DFT results

Task: estimate the PBEsol result for S2SeTi3 (Cm) (remark: without LO-TO splitting).
Answer: highest Γ-point phonon frequency 375 cm-1

Task: estimate the vdW-DF-cx result for FeNi2Pt(110) (Pmmm) (4.1 Å thick) (remark: doubtful: it includes the strain energy of another functional's geometry).
Answer: surface energy γ 2.46 J/m2

As measured, undoped MgTe (F-43m) has a band gap of 3.6 eV.
Q: What does HSE06+D3(BJ) give for Sb substituting for Mg in MgTe (F-43m) (12.5% Sb)?
A: The computed max. energy gap near EF is 1.166 eV and the computed energy separation between the highest filled and lowest empty states is 0.000 eV.

Q: What does HSE06@PBE give for zirconium orthosilicate(100) (I-4m2) (5.6 Å thick)?
A: The electron affinity χ is 2.08 eV.

Q: What does EAM (force field) give for Mo2W(110) (I4/mmm) (8.9 Å thick)?
A: The surface energy γ is 2.32 J/m2.

Task: estimate the SevenNet-0 (machine-learned potential) result for ordered Mg0.25Zn0.75O (Imm2).
Answer: average volume per atom 11.8 A^3/atom

Q: What does PBEsol give for AlCu2GaO4(001) (Pnnm) (7.3 Å thick)?
A: The average distance from each atom to its closest neighbor is 1.842 Å, the slab thickness d between the centres of the outermost atoms is 5.988 Å and the shortest interatomic distance is 1.766 Å.

Task: estimate the PBE+D3 result for a neutral native Al interstitial in aluminium selenide (R3) (periodic cell with 40 atoms) (remark: doubtful).
Answer: total spin moment per cell 0.500 μB and largest atomic spin magnetic moment 0.018 μB

Q: What does SevenNet-l3i5 (machine-learned potential) give for a Ga substitutional on Cd in ordered Cd0.25Zn0.75Se (P-43m) (1 in every 4 substituted)?
A: The substitutional energy is -0.06 eV.

Task: estimate the AM05 result for Ag4Li3Zn (Im-3m).
Answer: average volume per atom 14.8 A^3/atom

Task: estimate the PBEsol result for HfTaTe4 (P2/m).
Answer: electronic DOS in a window of about ±0.2 eV centered on the Fermi energy 0.489 states/eV per atom

Task: estimate the LDA result for the neutral K vacancy in perovskite potassium magnesium trifluoride (periodic cell with 40 atoms) (remark: doubtful).
Answer: total spin moment per cell 0.002 μB and largest atomic spin magnetic moment 0.000 μB

Task: estimate the CHGNet 0.3.0 (machine-learned potential) result for MnNbP(010) (Pnma) (7.2 Å thick).
Answer: surface energy γ 1.17 J/m2

Task: estimate the RPBE result for AsGa2N(11-20) (P3m1) (5.4 Å thick) (remark: doubtful: it includes the strain energy of another functional's geometry).
Answer: surface energy γ 0.19 J/m2

Q: What does PBEsol give for Ni2Sc2SnTe(11-20) (R3m) (4.3 Å thick)?
A: The computed minimum direct energy gap is 0.269 eV.

Task: estimate the PBEsol result for CNY(010) (C2/m) (7.4 Å thick).
Answer: computed Eg 0.16 eV

Task: estimate the PBE result for Co2FeNi2 (I4/mmm).
Answer: magnetic moment per atom 1.43 μB/atom

As measured, TaS2 (P63/mmc) has a formation enthalpy of -354 kJ/mol (powder, Kubaschewski's thermochemical tables).
Task: estimate the MS2 result for 2H-tantalum(IV) sulfide (P6_3/mmc) (remark: doubtful: it includes the strain energy of another functional's geometry).
Answer: formation energy per atom -1.09 eV/atom

Task: estimate the PBE+D3(BJ) result for a 2D sheet of ordered FeSe0.5Te0.5 (P4/nmm) (2 monolayers).
Answer: average distance from each atom to its closest neighbor 2.439 Å, thickness between the outermost atoms 9.643 Å and average layer spacing d_avg 6.298 Å

Experimentally, bulk Si (Fd-3m) has a smallest direct gap of 3.37 eV (298 K).
Q: What does TPSS give for the (111) surface of diamond cubic Si (Fd-3m) (12.6 Å film, hydrogen-capped)?
A: The computed minimum direct energy gap is 1.854 eV.

Q: What does HSE06 give for a neutral Sb vacancy in K2SbNbO6 (Pmm2) (40-atom cell) (remark: doubtful)?
A: The computed max. energy gap near EF is 1.475 eV and the total spin moment per cell is 5 μB.

Q: What does LDA give for Mn3Pd3SiGe2 (P-62m)?
A: The computed Eg is 0.00 eV.

As measured, SrPtGe3 (I4mm) has a = 4.486, c = 10.136 Å (X-ray powder diffraction).
Q: What does PBEsol give for SrPtGe3 (I4mm)?
A: The lattice parameter along the a axis is 4.486 Å and the lattice parameter c is 10.08 Å.

Task: estimate the PBEsol result for AlGaScTa(110) (Pmm2) (9.4 Å thick).
Answer: surface energy γ 1.58 J/m2

Q: What does PBE give for an Ag substitutional on Mg in Ge2MgO6Zn (R3) (1 in every 4 substituted)?
A: The lattice parameter along the a axis is 5.052 Å, the lattice parameter c is 14.19 Å, the ⟨d⟩ from the doped site to its 6 NNs is 2.265 Å and the lattice volume change on a per-atom basis is 2.255 %.

In experiments on undoped Hf3N4 (cubic (c-Hf3N4), I-43d), the band gap is 1.8 eV.
Task: estimate the PBEsol result for the neutral Hf vacancy in hafnium(IV) nitride (I-43d) (periodic cell with 28 atoms).
Answer: computed max. energy gap near EF 2.151 eV and computed energy separation between the highest filled and lowest empty states 0.000 eV

Q: What does PBE give for Sr4Hf2ZrNbO12 (I4/mmm) (remark: doubtful)?
A: The electronic DOS in a window of about ±0.4 eV centered on the Fermi energy is 0.195 states/eV per atom.

Q: What does PBEsol give for the (11-20) surface of α-Ta2C (P-3m1) (6.2 Å film)?
A: The electronic DOS in a window of about ±0.2 eV centered on the Fermi energy is 0.965 states/eV per atom.

Task: estimate the PBEsol result for the (100) surface of LaCuOSe (P4/nmm) (4.0 Å film).
Answer: IP 4.01 eV

Task: estimate the PBEsol result for a Cd substitutional on Ga in Ga2Y (P6/mmm) (1 in every 16 substituted) (remark: doubtful).
Answer: substitutional energy 0.65 eV

Task: estimate the PET-OMat-S (machine-learned potential) result for an As substitutional on Ge (site 4 of 4) in GeSi2 (Cm) (1 in every 12 substituted).
Answer: substitutional energy 0.23 eV

Q: What does r²SCAN give for L12 Fe3Pt(111) (Pm-3m) (8.5 Å thick)?
A: The magnetic moment per atom is 2.32 μB/atom.